Calculated properties

PBEsol gives rhombohedral ZnRhF$_6$ in R$\bar{3}$ (+1.6% biaxial strain in the (0001) plane) a volume of 12.6 Å3/atom. PBEsol gives monoclinic LuMoO$_4$I in C2/m a B$_0$ of 76 GPa. r2SCAN predicts that WRuCoNi in Pmmm (+3% biaxial strain in the (001) plane, other dimensions held) has a lowest optical-branch frequency at the BZ center (negative for an imaginary mode) of 104.8 cm⁻¹. PBEsol gives Ga4SiO8 in C2/m an ε$_s$ of 11.0. r2SCAN+rVV10 gives trigonal BaHfV$_2$O$_8$ in P$\bar{3}$m1 a volume of 16.4 Å3/atom. PBEsol gives monoclinic ZrMoGe$_2$Si$_2$ in C2/m a ρ$_{calc}$ of 6.898 g/cm3, a mean nearest-neighbour (NN) spacing of 2.685 Å, an a-axis lattice constant of 8.989 Å, a b-axis length of 3.288 Å, a lattice parameter c of 6.808 Å and an interaxial angle β in the conventional cell of 111.6 degrees. LDA predicts that YAgSe2 in P-421m has a formation energy of -1.23 eV/atom. LDA predicts that TaNb2W3 in Amm2 (remark: doubtful: it includes the strain energy of another functional's geometry) has a formation energy of -0.06 eV/atom. WC predicts that cubic HfCu$_2$Zn in Fm$\bar{3}$m has a density of states within about 0.2 eV of the Fermi energy of 0.318 states/eV per atom, an average Fermi velocity of 6.165 10⁵ m/s, an elastic stiffness coefficient c$_{11}$ of 194.0 GPa and an elastic stiffness coefficient c$_{12}$ of 132.4 GPa. PBEsol gives rhombohedral zinc silicon arsenide (ZnSiAs$_2$) in R3m (at 3 GPa) a volume of 20.7 Å3/atom. PET-OMAD-S (machine-learned potential) predicts that orthorhombic Cs$_2$AgAuTiS$_4$ in C222 (at 0.5 GPa) has a volume of 25.9 Å3/atom. r2SCAN+SOC gives tetragonal Ga$_5$P$_4$As in I$\bar{4}$m2 a hole conductivity effective mass (directional harmonic mean) of 0.213 m_e. PBEsol gives CuGa3Bi2Se2 in P-4m2 a B$_0$ of 52 GPa. Measurements on Zn2SiO4 (R-3) at ambient pressure find a volume of 12.42 Å³/atom (diffraction). PBEsol predicts that zinc silicate-II (at 6 GPa) has a volume of 10.9 Å3/atom. PBEsol gives orthorhombic Al$_2$B$_3$N$_4$P in Imm2 (remark: doubtful) a hole conductivity effective mass (directional harmonic mean) of 0.385 m_e. r2SCAN+rVV10 predicts that CoPb2I6 in C2/m has a hole conductivity effective mass (directional harmonic mean) of 0.624 m_e and a largest on-site spin moment of 2.561 Bohr magnetons. In the lab, unstrained Ni3Co (Fm-3m) shows an ordered moment of 1.9 μB (for Co, neutron diffraction). PBEsol gives L12 Ni$_3$Co (+0.8% biaxial strain in the (001) plane) a density of states within about 0.2 eV of the Fermi energy of 1.518 states/eV per atom, an average Fermi velocity of 2.201 10⁵ m/s, a degree of spin polarisation around E$_F$ of -79.01 %, a largest on-site spin moment of 1.709 Bohr magnetons, a strain energy per atom of 1.337 meV atom⁻¹ and an average in-plane normal stress (+ tensile, − compressive) of 2.348 GPa. optB86b-vdW predicts that monoclinic Pd$_8$SnGe in C2/m has a density of states within about 0.4 eV of the Fermi energy of 0.503 states/eV per atom. HSE12s gives trigonal Ti$_2$CuAl$_9$ in P$\bar{3}$m1 a computed E$_g$ of 0.00 eV. MS0 gives Na2ScSbSe4 in P2/m a volume of 24.5 Å3/atom. HISS gives monoclinic CaSc$_2$In$_3$ in P2/m a volume of 24.3 Å3/atom. PET-OMat-S+D3(BJ) (machine-learned potential) predicts that CuInI4 in I-4 has a lowest optical-branch frequency at the BZ center (negative for an imaginary mode) of 40.91 cm⁻¹. PBEsol predicts that orthorhombic NiCuAl in Imma has a B$_0$ of 149 GPa. PBEsol gives tetragonal Ta$_4$AlSi in I422 a B$_0$ of 208 GPa. PBEsol gives tetragonal MgAg$_2$SiS$_4$ in I$\bar{4}$2m a lowest optical-branch frequency at the BZ center (negative for an imaginary mode) of 50.16 cm⁻¹, a one-third of the trace of the high-frequency dielectric tensor of 6.101, a mean long-wavelength refractive index of 2.470 and a linear birefringence (e-ray index minus o-ray index) of 0.139. r2SCAN gives tetragonal HfRu$_2$As$_2$ in I4/mmm (on the lattice of HfRu2P2) a density of states within about 0.2 eV of the Fermi energy of 0.322 states/eV per atom. TM gives tetragonal NiAg$_3$ in I4/mmm a volume of 15.1 Å3/atom. SOGGA gives PtPd in P-6m2 a formation energy of 0.01 eV/atom. revPBE0 gives stannite copper cadmium tin sulfide in I$\bar{4}$2m a volume of 21.9 Å3/atom. r2SCAN predicts that tetragonal Ti$_2$Zr$_2$N in P4/mmm has a computed E$_g$ of 0.00 eV. LDA predicts that hexagonal Ti$_2$CAs in P6$_3$/mmc has a volume of 12.6 Å3/atom. PBEsol gives MgGeN2 in I-42d a hole conductivity effective mass (directional harmonic mean) of 0.535 m_e, a G$_{VRH}$ of 79.39 GPa, a VRH Young's modulus of 203.8 GPa, an elastic stiffness coefficient c$_{11}$ of 246.7 GPa, an elastic stiffness coefficient c$_{12}$ of 101.9 GPa and an elastic stiffness coefficient c$_{13}$ of 137.0 GPa.